Calculated properties

HSE06 gives alpha-SnSe (Pnma) a calculated min. direct gap of 1.11 eV. In the lab, it shows a smallest direct gap of 1.3 eV.
HSE06 predicts that monoclinic ordered CuAlTe₁.₅Se₀.₅ (C2) has a calculated min. direct gap of 2.03 eV and a calculated band gap in the presence of spin-orbit coupling of 1.86 eV.
HSE06 gives monoclinic Al₁₀Si₂O₁₉ (Pm) a calculated min. direct gap of 5.81 eV.
HSE06 gives orthorhombic cesium copper zirconium sulfide (CsCuZrS₃) (Cmcm) a calculated min. direct gap of 1.52 eV and a calculated band gap in the presence of spin-orbit coupling of 1.52 eV. As measured, it has a band gap of 1.42 eV (diffuse reflectance).
r2SCAN+rVV10 gives orthorhombic potassium platinum telluride (K₂PtTe₂) (Cmc2₁) a calculated min. direct gap of 1.61 eV.
HSE06 gives hexagonal Te₂Se (P6₃mc) a calculated min. direct gap of 0.70 eV and a calculated band gap in the presence of spin-orbit coupling of 0.13 eV.
HSE06 gives orthorhombic ordered Mg₀.₇₅Hg₀.₂₅O (Pmn2₁) a calculated min. direct gap of 2.72 eV, a D_calc of 5.37 g/cm^3 and an energy relative to competing phases of 109 meV per atom.
r2SCAN gives rutile-type ZrO₂ (P4₂/mnm) a calculated min. direct gap of 4.13 eV. Experiment gives ZrO2 (monoclinic, P21/c) a smallest direct gap of 5.3 eV (electron energy loss spectroscopy).
r2SCANh gives trigonal Ba₃ZnTiWO₉ (P3m1) a calculated min. direct gap of 4.29 eV, a calculated band gap in the presence of spin-orbit coupling of 4.06 eV, a D_calc of 7.12 g/cm^3 and an energy relative to competing phases of 2 meV per atom.
HSE06 gives monoclinic Ag₂MnSiSe₄ (Pc) a calculated min. direct gap of 2.32 eV.
HSE06 gives scheelite ThGeO₄ a calculated min. direct gap of 6.13 eV, a calculated band gap in the presence of spin-orbit coupling of 6.07 eV, a D_calc of 8.05 g/cm^3 and an energy relative to competing phases of 18 meV per atom. Measurements on it find a density of 7.98 g/cm³ (scheelite (α), directly measured density).
HSE06 gives rhombohedral copper tantalum oxide (CuTaO₃) (R3̄c) a calculated min. direct gap of 2.14 eV. In experiments on it, the band gap is 2.23 eV (powder, diffuse reflectance).
HSE06 predicts that monoclinic NaMgBO₃ (C2/c) has a calculated min. direct gap of 5.66 eV.
HSEsol predicts that cubic copper aluminum selenide (CuAl₅Se₈) (F4̄3m) has a calculated min. direct gap of 1.75 eV, a D_calc of 4.82 g/cm^3 and an energy relative to competing phases of 11 meV per atom.
HSE06 gives kesterite-type Cu₂MgSnSe₄ a calculated min. direct gap of 1.10 eV, a D_calc of 5.00 g/cm^3 and an energy relative to competing phases of -2 meV per atom. Experiment gives Cu2MgSnSe4 (tetragonal, I-42m) a density of 5.188 g/cm³ (directly measured density).
r2SCAN+U gives Sr2FeSbO6 (P21/c) a calculated min. direct gap of 2.49 eV and a calculated band gap in the presence of spin-orbit coupling of 2.48 eV.